[PBEsol] CaCu5-type GdCu₅, +2% (0001) biaxial strain: Fermi-level density of states = 0.631 states/eV per atom, degree of spin polarisation around EF = 10.37 %, average in-plane stress (tensile positive) = 3.269 GPa
[r2SCAN] SiTi (Fm-3m), -0.5% biaxial strain in the (001) plane: Fermi-level density of states = 0.214 states/eV per atom, mean carrier speed at the Fermi energy = 3.442 10⁵ m/s, E(ε) − E(0) = 0.717 meV/atom, average in-plane stress (tensile positive) = -1.420 GPa
[SCAN] TaNiAl₂ (I4̄m2, No. 119): Fermi-level density of states = 0.722 states/eV per atom, mean carrier speed at the Fermi energy = 3.535 10⁵ m/s
[LDA] Mg₇La (P4/mmm, No. 123): Fermi-level density of states = 0.543 states/eV per atom
[PBE] CSi₂ (C2/m, No. 12), (100) in-plane biaxial strain of -2.4%, no out-of-plane cell relaxation: Fermi-level density of states = 0.216 states/eV per atom, average in-plane stress (tensile positive) = -8.196 GPa
[PBEsol] cobalt disilicide (I4/mmm, No. 139): Fermi-level density of states = 0.289 states/eV per atom, mean carrier speed at the Fermi energy = 6.855 10⁵ m/s, total energy relative to the CaF₂-type structure = 360.6 meV/atom
[PBE] VCr2 (P-3m1): Fermi-level density of states = 1.071 states/eV per atom, mean carrier speed at the Fermi energy = 3.621 10⁵ m/s
[r²SCAN+rVV10] AsVSe₄ (P6̄m2, No. 187) (remark: doubtful): Fermi-level density of states = 0.213 states/eV per atom
[PW91] beta-manganese dioxide: Fermi-level density of states = 0.248 states/eV per atom, largest on-site spin moment = 2.367 μB [experiment: ordered moment 2.34 μB (rutile, for Mn, neutron scattering)]
[PBEsol] titanium digermanide (Immm, No. 71): Fermi-level density of states = 0.570 states/eV per atom, mean carrier speed at the Fermi energy = 5.852 10⁵ m/s
[revPBE] HfTa₂ (Fd3̄m, No. 227) (remark: doubtful): Fermi-level density of states = 2.470 states/eV per atom
[LDA] TiSiS2 (Pmm2), +1.5% uniaxial strain along [100], other dimensions held: Fermi-level density of states = 0.193 states/eV per atom, mean carrier speed at the Fermi energy = 4.290 10⁵ m/s, uniaxial stress (+ tensile, − compressive) = 2.304 GPa
[r²SCAN+SOC] SnPb₃ (P3m1, No. 156), pressurized to 1.5 GPa (remark: doubtful): Fermi-level density of states = 0.208 states/eV per atom
[r2SCAN] bismuth vanadate (P4̄m2, No. 115), pressurized to 10 GPa: Fermi-level density of states = 0.328 states/eV per atom
[LDA] V₂CO (R3̄m, No. 166), pressurized to 6 GPa: Fermi-level density of states = 0.486 states/eV per atom, mean carrier speed at the Fermi energy = 4.555 10⁵ m/s
[WC] MoSiC₂ (P4̄m2, No. 115): Fermi-level density of states = 0.678 states/eV per atom, mean carrier speed at the Fermi energy = 3.971 10⁵ m/s
[PBE] Cu5NiSn2 (Pmm2): Fermi-level density of states = 0.348 states/eV per atom
[r²SCAN+D3(BJ)] BaSnO₂Se (P4/mmm, No. 123), in the BaSnO₂S lattice: Fermi-level density of states = 0.056 states/eV per atom
[r2SCAN] Ta₂NbC₃ (P3̄m1, No. 164), pressurized to 6 GPa: Fermi-level density of states = 0.269 states/eV per atom
[r²SCAN+rVV10] simple cubic antimony: Fermi-level density of states = 0.445 states/eV per atom, mean carrier speed at the Fermi energy = 16.78 10⁵ m/s
[r²SCAN+SOC] Pd₂AuAg (C2/m, No. 12): Fermi-level density of states = 0.533 states/eV per atom, mean carrier speed at the Fermi energy = 5.278 10⁵ m/s
[PBEsol] LiAg₃ (P6₃/mmc, No. 194), +1% (0001) biaxial strain: Fermi-level density of states = 0.316 states/eV per atom, E(ε) − E(0) = 1.270 meV/atom, average in-plane stress (tensile positive) = 1.254 GPa
[PBEsol] Ga2Se3 (R-3c), at 2 GPa: Fermi-level density of states = 0.014 states/eV per atom
[PBEsol] AgBi₂ (Cmcm, No. 63) (remark: doubtful): Fermi-level density of states = 0.432 states/eV per atom
[rSCAN] rock-salt vanadium nitride: Fermi-level density of states = 0.861 states/eV per atom, mean carrier speed at the Fermi energy = 4.402 10⁵ m/s
[LDA] HfIr2 (Fd-3m), on the lattice of HfCo2: Fermi-level density of states = 0.635 states/eV per atom
[r2SCAN] Pb₂CGe (R3m, No. 160): Fermi-level density of states = 0.218 states/eV per atom
[LDA] 1T-PtSe2 (P-3m1): Fermi-level density of states = 0.275 states/eV per atom
[PBE] AuBiO₂ (P4mm, No. 99): Fermi-level density of states = 0.124 states/eV per atom
[LDA] Ni₂InAs (Pmn2₁, No. 31): Fermi-level density of states = 0.329 states/eV per atom
[WC] ordered Hf₀.₅Ti₀.₅N (Pmmn, No. 59), pressurized to 4.5 GPa: Fermi-level density of states = 0.294 states/eV per atom
[LDA] Al (Fm-3m), -1.2% biaxial strain in the (110) plane: Fermi-level density of states = 0.407 states/eV per atom, mean carrier speed at the Fermi energy = 14.40 10⁵ m/s